With r2SCAN, we obtain for zinc orthotitanate [C2/m] a calculated least direct gap slope with log volume of -2.70 eV and a hydrostatic bulk modulus of 42.7 GPa. In experiments on Zn2TiO4 (alloy, Fd-3m), the bulk modulus is 162 GPa (synchrotron XRD in a diamond-anvil cell).
Calculations on HgAl2Te4 [I-4] with r²SCAN+rVV10 yield a calculated least direct gap slope with log volume of -1.70 eV and a hydrostatic bulk modulus of 33.6 GPa.
With r2SCAN, we obtain for Mg2HfSnN4 [P2/m] a calculated least direct gap slope with log volume of -7.56 eV and a hydrostatic bulk modulus of 184 GPa.
With r²SCAN+rVV10, we obtain for Tl2TcBr6 [Fm-3m] a calculated least direct gap slope with log volume of 1.54 eV, a log moment slope with log volume of 0.16 and a hydrostatic bulk modulus of 23.6 GPa.
Calculations on AuGaS2 [Cc] with r2SCAN yield a calculated least direct gap slope with log volume of 2.60 eV and a hydrostatic bulk modulus of 28.6 GPa.
With r²SCAN+U+rVV10, we obtain for C4H4Mn3O10P2 [P-1] a calculated least direct gap slope with log volume of 2.71 eV, a log moment slope with log volume of 0.03 and a hydrostatic bulk modulus of 43.2 GPa.
Calculations on Sr3MgGe2 [Ibam] with r2SCAN yield a calculated least direct gap slope with log volume of -3.35 eV and a hydrostatic bulk modulus of 29.6 GPa.
With r²SCAN+rVV10, we obtain for C9H12N2O3 [P-1] a calculated least direct gap slope with log volume of 0.00 eV and a hydrostatic bulk modulus of 14.3 GPa.
With r²SCAN+rVV10, we obtain for C16H13ClN2S [P-1] a calculated least direct gap slope with log volume of 0.00 eV and a hydrostatic bulk modulus of 9.7 GPa.
Calculations on Cu4O(AsO4)2 [P-1] with r2SCAN yield a calculated least direct gap slope with log volume of 1.36 eV, a log moment slope with log volume of 0.07 and a hydrostatic bulk modulus of 65.7 GPa.
With r²SCAN+U, we obtain for La2CoO5 [P1] a calculated least direct gap slope with log volume of 4.05 eV, a log moment slope with log volume of 0.00 and a hydrostatic bulk modulus of 92.3 GPa.
With r²SCAN+rVV10, we obtain for terbium(III) telluride [Fddd] (remark: 4f levels left out) a calculated least direct gap slope with log volume of 4.93 eV and a hydrostatic bulk modulus of 35.6 GPa.
Calculations on Cu2BeSiS4 [I-42m] with r2SCAN yield a calculated least direct gap slope with log volume of -4.11 eV and a hydrostatic bulk modulus of 94.2 GPa.
With r²SCAN+rVV10, we obtain for gallium(III) sulfide [Cmc21] a calculated least direct gap slope with log volume of 1.11 eV and a hydrostatic bulk modulus of 35.9 GPa. Experimentally, Ga2S3 (Cc) has a bulk modulus of 49 GPa (powder, high-pressure X-ray diffraction data of Lai et al.).
Calculations on NaZn(SO4)F [C2/c] with r2SCAN yield a calculated least direct gap slope with log volume of -5.93 eV and a hydrostatic bulk modulus of 68.9 GPa.
Calculations on BaCu2(PO4)2 [P-1] with r2SCAN yield a calculated least direct gap slope with log volume of -0.13 eV, a log moment slope with log volume of -0.17 and a hydrostatic bulk modulus of 55.8 GPa.
With r²SCAN+U, we obtain for Ba2AgCo3F12 [C2/m] a calculated least direct gap slope with log volume of 5.85 eV, a log moment slope with log volume of 0.00 and a hydrostatic bulk modulus of 52.3 GPa.
Calculations on CaCu2GeS4 [I-42m] with r2SCAN yield a calculated least direct gap slope with log volume of -5.65 eV and a hydrostatic bulk modulus of 57.2 GPa.
With r2SCAN, we obtain for BaYGa3O7 [Cmm2] a calculated least direct gap slope with log volume of -2.49 eV and a hydrostatic bulk modulus of 101 GPa.
Calculations on zirconium molybdate [C2/c] with r2SCAN yield a calculated least direct gap slope with log volume of -1.65 eV and a hydrostatic bulk modulus of 94.8 GPa. Measurements on ZrMo2O8 (α, P-31c) find a bulk modulus of 17 GPa.
Calculations on AlGeS [R-3m] with r²SCAN+rVV10 yield a calculated least direct gap slope with log volume of -2.10 eV and a hydrostatic bulk modulus of 35.6 GPa.
With r2SCAN, we obtain for RbCd(CO3)F [P-6c2] a calculated least direct gap slope with log volume of -1.34 eV and a hydrostatic bulk modulus of 48.3 GPa.
Calculations on MnO2 [Fd-3m] with r²SCAN+U yield a calculated least direct gap slope with log volume of -4.35 eV, a log moment slope with log volume of 0.57 and a hydrostatic bulk modulus of 112 GPa. Experimentally, MnO2 (pyrolusite, P42/mnm) has a bulk modulus of 260 GPa (isothermal).
With r²SCAN+rVV10, we obtain for BiAl2Se4 [P4/nnc] a calculated least direct gap slope with log volume of -0.02 eV and a hydrostatic bulk modulus of 24.8 GPa.